{"formula": "NaVS2", "sg": "#160", "case": "uniaxial strain ∥ [11-20]: +2%, transverse dimensions constant", "xc": "r2SCAN", "remark": "not the ground state", "net magnetic moment μ [μB/atom]": 0.50}
{"formula": "Sc4CoCu3", "sg": "P4/mmm", "case": "-1.2% biaxial strain in the (001) plane", "xc": "LDA", "remark": "doubtful", "net magnetic moment μ [μB/atom]": 0.01}
{"formula": "PtNi4", "sg": "I4/m", "case": "+0.8% biaxial strain in the (001) plane", "xc": "PBEsol+SOC", "net magnetic moment μ [μB/atom]": 0.55}
{"formula": "CoNiAg6", "sg": "#65", "xc": "HSE06", "net magnetic moment μ [μB/atom]": 0.40}
{"formula": "TiCo2Al", "sg": "#123", "xc": "PBEsol", "net magnetic moment μ [μB/atom]": 0.11, "measured": "TiCo2Al (Fm-3m): saturation moment per atom = 0.177 μB (at 4.2 or 5 K)"}
{"formula": "CoPt3", "sg": "#221", "case": "ε_[110] = -0.75%, uniaxial", "xc": "r2SCAN", "net magnetic moment μ [μB/atom]": 0.84, "measured": "unstrained Co0.25Pt0.75 (Pm-3m): saturation moment per atom = 0.61 μB"}
{"formula": "Ru2Ir9Co", "sg": "#123", "xc": "optPBE-vdW", "remark": "doubtful", "net magnetic moment μ [μB/atom]": 0.05}
{"formula": "SrIr2O6", "sg": "#162", "case": "ε_[0001] = +2.25%, uniaxial", "xc": "PBEsol", "net magnetic moment μ [μB/atom]": 0.18}
{"formula": "MnCrF5", "sg": "C2/c", "xc": "vdW-DF-C09", "net magnetic moment μ [μB/atom]": 1.14}
{"formula": "MnPd9Au2", "sg": "#123", "xc": "revTPSS", "net magnetic moment μ [μB/atom]": 0.46}
{"formula": "Rb2FeSe2O6", "sg": "R-3m", "xc": "OFR2", "net magnetic moment μ [μB/atom]": 0.36}
{"formula": "Na2IrF6", "sg": "#162", "xc": "LDA", "net magnetic moment μ [μB/atom]": 0.10}
{"formula": "MnFe5GeGa", "sg": "#38", "case": "ε_[010] = +1.5%, uniaxial", "xc": "r2SCAN", "net magnetic moment μ [μB/atom]": 1.78}
{"formula": "rhombohedral V2O3", "case": "(11-20)-plane biaxial strain: -0.5%", "xc": "MS-B86bl", "net magnetic moment μ [μB/atom]": 0.80}
{"formula": "Sr3Cr2S8", "sg": "#166", "xc": "PBEsol", "net magnetic moment μ [μB/atom]": 0.15}
{"formula": "RbCr5S8", "sg": "#12", "case": "(001)-plane biaxial strain: +1.5%", "xc": "PBEsol+SOC", "net magnetic moment μ [μB/atom]": 1.07}
{"formula": "TaNb2CrN4", "sg": "#160", "xc": "HSE06", "net magnetic moment μ [μB/atom]": 0.35}
{"formula": "FeCu", "sg": "#123", "xc": "HSE06", "net magnetic moment μ [μB/atom]": 1.51, "measured": "FeCu (alloy, Fm-3m): saturation moment per atom = 1.162 μB (0 K, saturation magnetization)"}
{"formula": "Mn3Ni5", "sg": "#166", "case": "at 2.5 GPa", "xc": "r2SCAN", "remark": "doubtful: it relaxed to a cell whose proportions differ from the given one's by over 8%", "net magnetic moment μ [μB/atom]": 1.82}
{"formula": "Gd2B3C2", "sg": "#65", "xc": "r2SCAN-L", "net magnetic moment μ [μB/atom]": 2.03}
{"formula": "PbMnCdF6", "sg": "#149", "xc": "TPSSh", "net magnetic moment μ [μB/atom]": 0.56}
{"formula": "VNb2CN2", "sg": "P-3m1", "case": "on the lattice of TaNb2CN2", "xc": "AM05", "net magnetic moment μ [μB/atom]": 0.21}
{"formula": "LaFeO3", "sg": "#221", "case": "using the LaAlO3 cell parameters", "xc": "PBEsol", "net magnetic moment μ [μB/atom]": 0.51, "measured": "unstrained LaFeO3 (orthorhombic perovskite, Pnma): saturation moment per atom = 0.0088 μB (single crystal, in a saturating field, weak ferromagnetic moment of canted antiferromagnet, bulk)"}
{"formula": "RbV2S2O", "sg": "#123", "case": "using the CsV2S2O cell parameters", "xc": "r2SCAN+D3(BJ)-ATM", "net magnetic moment μ [μB/atom]": 0.00}